Computed values

CoCl$_{3}$ (cobalt(III) chloride) (space group P$\bar{3}$1m) by r²SCAN+rVV10 -> V/N 20.3 Å3/atom
RbAuBr4 (space group P21/c) by PET-MAD-S 1.6 (machine-learned potential) -> V/N 34.4 Å3/atom [expt.: volume 33.87 Å³/atom (diffraction)]
TiMoSe2Te2 (space group C2/m) by vdW-DF2 -> V/N 27.4 Å3/atom
HgSbTeI (space group Cm) by HSE06 -> V/N 37.0 Å3/atom
ZrNb$_{2}$WS$_{8}$ (space group Pmm2) by GFN1-xTB (tight binding) (remark: doubtful: it relaxed to a cell whose proportions differ from the given one's by over 8%) -> V/N 17.7 Å3/atom
HfZr$_{2}$MoC$_{4}$ (space group R3m) by r²SCAN -> V/N 12.1 Å3/atom
ZrTaNb (space group Cm) by PET-OMat-S (machine-learned potential) -> V/N 19.7 Å3/atom
PbSiGe$_{2}$ (space group Amm2) by r²SCAN -> V/N 26.1 Å3/atom